DFT (PBEsol) predicts that K₃Re₂OBr₁₀ in I4/mmm, no. 139 (uniaxial strain ∥ [001]: -3%) has a largest atomic spin magnetic moment of 1.103 μB, an energy relative to the unstrained structure of 1.062 meV atom⁻¹ and a uniaxial stress (tension positive) of -0.392 GPa.

DFT (PBEsol) predicts that Hf₅CO₄ in R3̄m, no. 166 (keeping the Hf₅CN₄ lattice) has a density of states N(E) averaged over approximately E_F ± 0.2 eV of 0.400 states/eV per atom.

DFT (PBEsol) gives HfGeO4 in P-421m (+2.4% biaxial strain in the (001) plane) a static relative permittivity of 27.

DFT (PBEsol) predicts that HfCrAs4 in Cm (on the lattice of HfMoAs4) has a calculated energy gap of 0.0 eV.

DFT (PBE) gives wurtzite AlSb in P6₃mc, no. 186 a C33 of 104.5 GPa, a C44 of 22.99 GPa, a Poisson's ratio (Voigt–Reuss–Hill average) of 0.261, a Vickers hardness (empirical model) of 4.255 GPa, an isotropic aggregate V_P of 4.617 km/s and a polycrystalline transverse sound velocity of 2.627 km/s. In experiments on AlSb (F-43m), the Knoop hardness is 4 GPa, the longitudinal speed of sound is 4.85 km/s (298 K) and the transverse speed of sound is 2.84 km/s. In experiments on AlSb (zincblende, F-43m), the Poisson's ratio is 0.33.

DFT (r2SCAN) gives LaTiNO₂ in Pmma, no. 51 an average volume per atom of 12 Å³/atom.

SevenNet-l3i5 (machine-learned potential) predicts that VMn₃N in Pm3̄m, no. 221 has an average volume per atom of 10 Å³/atom.

PET-OMat-S (machine-learned potential) predicts that Cu₄SnSiO₈ in P2/m, no. 10 (+3% biaxial strain parallel to (001), zero out-of-plane strain) has an energy relative to the unstrained structure of 17.84 meV atom⁻¹ and an average in-plane stress (tensile positive) of 8.267 GPa.

PET-OMat-S (machine-learned potential) gives TiSiC₂ in P3m1, no. 156 an arithmetic mean of the Voigt and Reuss shear moduli of 79.95 GPa, a Hill-averaged Young's modulus of 208.1 GPa, a C11 of 318.7 GPa, a C12 of 101.1 GPa, a C13 of 98.04 GPa and a C33 of 342.9 GPa.

DFT (r2SCAN) gives Rb2PtI6 in Fm-3m (+1.5% biaxial strain in the (001) plane) an average volume per atom of 41 Å³/atom. Experimentally, unstrained Rb2PtI6 (Fm-3m) has a volume of 39.20 Å³/atom (diffraction).

DFT-LDA gives CdSiAs₂ in P3m1, no. 156 a density of states N(E) averaged over approximately E_F ± 0.2 eV of 0.357 states/eV per atom and a Fermi velocity averaged over the Fermi surface of 4.178 10⁵ m/s.

vdW-DF-cx gives Si3N2P2 in P21/m (on the lattice of Ge3N2P2) (remark: doubtful: so small a gap may close between the k-points) a calculated energy gap of 0.1 eV.

GFN1-xTB (tight binding) predicts that Si₃CGe₂ in Imm2, no. 44 has a density of states N(E) averaged over approximately E_F ± 0.2 eV of 0.053 states/eV per atom.

DFT (r2SCAN) gives ScGa₃C₃ in P6̄m2, no. 187 an average volume per atom of 14 Å³/atom.

SevenNet-0 (machine-learned potential) predicts that Nb₂CrSe₄ in C2/m, no. 12 (uniaxial strain ∥ [100]: -1%) has an average volume per atom of 20 Å³/atom. When unstrained Nb2CrSe4 (C2/m) is measured, the volume is 19.17 Å³/atom (diffraction).

MACE-MPA-0 (machine-learned potential) gives Ti₂AlN₃ in P3̄m1, no. 164 (P = 8 GPa) an average volume per atom of 9 Å³/atom.

MACE-MPA-0 (machine-learned potential) predicts that Cs2LaTa2O8 in P4/mmm (-1.6% uniaxial strain along [100]) has an energy relative to the unstrained structure of 2.240 meV atom⁻¹ and a uniaxial stress (tension positive) of -2.504 GPa.

HSE06@PBE predicts that NaTlSb₂Se₄ in C2/m, no. 12 (under uniaxial strain of +2% in the [001] direction, other dimensions fixed) has a calculated energy gap of 0.5 eV.

vdW-DF-cx predicts that a nanosheet of SnCdSe₂ has a directionally averaged hole effective mass (harmonic mean) of 0.731 m_e.

HSE06@PBE gives a nanosheet of In₄Se₃S (strained +0.8% along both in-plane axes) a calculated direct band gap of 2.197 eV.

DFT (PBE) gives wurtzite InN in P6₃mc, no. 186 (remark: without LO-TO splitting) a highest-frequency Γ mode without LO–TO splitting of 541 cm^-1. In experiments on InN (F-43m), the highest zone-centre phonon is 457 cm⁻¹ (film, Raman scattering).

DFT (PBE) predicts that a nanosheet of SbP (strained +1.5% along both in-plane axes) has an energy relative to the unstrained structure of 3.158 meV atom⁻¹ and a mean in-plane stress (σ_xx + σ_yy)/2 (negative in compression) of 0.718 N/m.

DFT-LDA gives KInP₂S₇ in C2, no. 5 (-0.75% (001) biaxial strain) an electron effective mass of 1.23 m_e.

DFT (PBE) gives a nanosheet of In₂SeS (remark: doubtful) a conduction band minimum below the vacuum level of 4.7 eV.

SevenNet-l3i5 (machine-learned potential) gives LaTi₂RuO₆ in Cm, no. 8 (remark: doubtful) a frequency of the lowest Γ-point optical mode (negative values denote imaginary frequencies) of -177.4 cm^-1.

SCAN predicts that Ta₃NbC₄ in P1̄, no. 2 (ordered C2/m structure with 42% unlike-atom pairs) has a density of states N(E) averaged over approximately E_F ± 0.4 eV of 0.320 states/eV per atom.

MACE-MPA-0 (machine-learned potential) predicts that Y₃Sc₄InN₈ in Pm, no. 6 has a ΔH_f of -1.6 eV per atom.

PBE+D3 gives InGa₂P₂Sb in P3m1, no. 156 a ΔH_f of -0.2 eV per atom.

DFT (PBEsol) gives NbSiC2 in P3m1 an average volume per atom of 12 Å³/atom.

DFT (PBEsol) gives Ru₃Al in Fm3̄m, no. 225 (P = 12 GPa) a lattice parameter a of 5.928 Å, a density of 10.53 g/cm³, a mean nearest-neighbour distance of 2.567 Å and an average distance from the Ru site to its 8 nearest neighbors of 2.567 Å.

DFT (PBEsol) gives KScZr₂O₆ in Amm2, no. 38 a ΔH_f of -3.1 eV per atom.

GW (G0W0 from PBE) predicts that zinc-blende CdS in F4̄3m, no. 216 (+1.5% biaxial strain parallel to (111), zero out-of-plane strain) has a calculated direct band gap of 1.809 eV. In experiments on unstrained CdS (sphalerite, F-43m), the band gap is 2.42 eV (298 K).